Simulation summary

With HSE, we obtain for KAuS (Cmcm) a calculated least direct gap of 3.25 eV.
With HSE, we obtain for CdF2 (R-3m) a calculated least direct gap of 5.14 eV. In experiments on CdF2 (Fm-3m), the smallest direct gap is 8.7 eV.
Calculations on AcAsOSe2 (P21/m) with r²SCAN yield a calculated least direct gap of 0.54 eV.
With HSE, we obtain for defect chalcopyrite HgIn2Se4 a calculated least direct gap of 1.46 eV. Experimentally, it has a band gap of 1.58 eV (experimental column of Table 2).
Calculations on AlV(BO3)2 (R-3) with r2SCAN+U yield a calculated least direct gap of 1.93 eV.
With HSE, we obtain for Mn2SnS4 (Cmmm) a calculated least direct gap of 1.95 eV.
Calculations on Cs3AuPb2Ge2 (Pmmn) with HSE yield a calculated least direct gap of 1.12 eV.
Calculations on alpha-NaSbS2 with r²SCAN yield a calculated least direct gap of 1.27 eV. Experimentally, NaSbS2 (alloy, Fm-3m) has a smallest direct gap of 2.0 eV (film, optical absorption).
With HSE, we obtain for NaBaSb (Pnma) a calculated least direct gap of 1.44 eV.
With r²SCAN, we obtain for CdFe2S4 (Pban) a calculated least direct gap of 1.39 eV.
Calculations on CaGa4N4 (R-3m) with r²SCAN yield a calculated least direct gap of 1.73 eV.
With HSEsol, we obtain for CaCd2As2 (P-3m1) a calculated least direct gap of 0.97 eV, a density of 5.86 g/cm³ and an energy above competing phases of -96 meV/atom. Experimentally, CaCd2As2 (P-3m1) has a density of 5.74 g/cm³ (CaAl2Si2 type, X-ray density, X-ray diffraction).